Simulation summary

stannous selenide (P3m1) / r2SCAN+rVV10 / average volume per atom 30.5 Å³ per atom [experimental value: SnSe (Fm-3m): volume 27.27 Å³/atom (diffraction)]
LiAg intermetallic (R3̄m) / PET-OMat-S (machine-learned potential) / average volume per atom 16.6 Å³ per atom [experimental value: LiAg (Pm-3m): volume 15.90 Å³/atom (diffraction)]
ordered Zn₀.₅Cd₀.₅Ga₂O₄ (C2/m) / HSE06 / average volume per atom 10.8 Å³ per atom
La₂CdCuSi₂ (lanthanum cadmium copper silicide) (P6̄m2) / LDA / average volume per atom 21.8 Å³ per atom
InAl5N4As2 (R3), +2.4% biaxial strain in the (0001) plane / vdW-DF3-opt2 / average volume per atom 16.5 Å³ per atom
MnAlSi (Pnma) / HSEsol / average volume per atom 11.5 Å³ per atom
Li2SrTiO4 (I-42m) / LDA+U / average volume per atom 11.5 Å³ per atom
BaZn₂AgGe (barium zinc silver germanide) (I4mm) / PBEsol / average volume per atom 21.5 Å³ per atom
ordered Sn₀.₅Si₀.₅As (I4̄2d) / r2SCAN / average volume per atom 24.3 Å³ per atom
TiW2C2 (Immm) / r2SCAN+D3(BJ) / average volume per atom 11.6 Å³ per atom
Y₂SbTe (C2/m) / HSE06 / average volume per atom 29.3 Å³ per atom
ordered ZrTiGe₀.₅Si₀.₅ (P4mm) / r2SCAN / average volume per atom 17.9 Å³ per atom
CuSbSe (Pnma) / PBEsol / average volume per atom 24.2 Å³ per atom
ordered Cd₀.₇₅Hg₀.₂₅Se (Pm3̄m) / r2SCAN / average volume per atom 23.2 Å³ per atom
WPd₂ intermetallic (Immm), +1% biaxial strain parallel to (001) / EAM (force field) / average volume per atom 16.2 Å³ per atom
FrInO2 (I-42d) / PBEsol / average volume per atom 21.3 Å³ per atom
Al₄GeHfO₁₀ (Amm2) / r2SCAN / average volume per atom 10.4 Å³ per atom
Ba2SrO3 (Cmcm) / r2SCAN / average volume per atom 19.3 Å³ per atom
RbScO2 (P63/mmc), at 3 GPa / SevenNet-0 (machine-learned potential) / average volume per atom 14.6 Å³ per atom [experimental value: RbScO2 (P63/mmc) at ambient pressure: volume 14.63 Å³/atom (diffraction)]
copper(I) dicyanamide (Cmcm) / rVV10 / average volume per atom 13.4 Å³ per atom
KHI₂ (I4/mcm), -1.5% biaxial strain parallel to (001) / PBEsol+D3(BJ) / average volume per atom 30.1 Å³ per atom
RbLi₂O₃ (rubidium lithium oxide) (Imm2) / PBEsol / average volume per atom 14.1 Å³ per atom
Cd3Zn2SeTe4 (I-4m2) / Stillinger-Weber (force field) / average volume per atom 30.4 Å³ per atom
ordered Cd₀.₅Mg₀.₅S₀.₅Se₀.₅ (R3m), +0.75% biaxial strain parallel to (0001) / PET-OMat-S+D3(BJ) (machine-learned potential) / average volume per atom 25.6 Å³ per atom